[r2SCAN+rVV10] Gd2SnO2Br4 (space group No. 44): formation energy from the elements = -2.38 eV atom⁻¹
[DFT-HSE06] ordered K0.5Li0.5ZnAs (space group No. 164): calculated Eg = 1.19 eV
[DFT-r2SCAN] RbNaBeI4 (space group No. 62): volume = 41.1 Å3/atom
[r2SCAN+rVV10] Li2SiO3 (space group No. 36): mass density = 2.58 g/cc, formation energy ΔEcp relative to the most competing phases = -45 meV atom⁻¹, cohesive energy = 5.53 eV atom⁻¹; vs lab value: density 2.52 g/cm³ (298 K)
[r2SCAN+rVV10] NaHSe (space group No. 160): net magnetic moment μ = 0.00 μ_B/atom
[DFT-HSE06] alpha-SnO: calculated direct gap Eg^dir = 2.50 eV; vs lab value: smallest direct gap 2.27 eV
[an independent-particle absorption spectrum (r2SCAN, shifted to HSE06's gap)] Ca2SbN3 (space group No. 12): ε∞ (IPA) = 6.23, spread in the absorption edge across light polarizations = 0.13 eV, calculated energy of the absorption threshold above the fundamental gap = 0.09 eV
[r2SCAN+rVV10] Ca2PtGe3 (space group P6/mmm): transport spin polarization (negative if minority spins dominate) = 0.0 %, root mean square Fermi velocity = 6.11 10⁵ m/s, smallest principal value of the plasma frequency tensor = 2.82 eV, ρλ figure of merit = 31.1 10⁻¹⁶ Ω m², resistivity–mean free path product along the most favorable axis = 19.9 10⁻¹⁶ Ω m², worst-axis ρλ product = 43.2 10⁻¹⁶ Ω m²
[r2SCAN+D4] Hg4ZrCl5 (space group No. 38): calculated Eg = 0.00 eV
[DD-r2SCANH with spin-orbit coupling] ordered CsBr0.5Cl2.5 (space group No. 11): calculated Eg = 5.25 eV
[DFT-HSE06] Cs2CuScCl6 (space group No. 225): volume = 27.1 Å3/atom
[r2SCAN+rVV10] La2Tl2I (space group No. 194): volume = 32.6 Å3/atom
[DFT-r2SCAN] ZnAl2 (space group No. 164): formation energy from the elements = 0.03 eV atom⁻¹
[r2SCAN+rVV10] WSeBr4 (space group P-1): volume = 29.5 Å3/atom
[r2SCAN+rVV10] beta-SnS (space group No. 63): formation energy from the elements = -0.50 eV atom⁻¹; vs lab value: SnS (Pnma): formation enthalpy -100 kJ/mol
[strained cells' stresses (r2SCAN)] GeP2 (space group No. 55), temperature: 300, bands: hse06, carriers: holes, doping: 19: longitudinal modulus M passed to AMSET = 41 GPa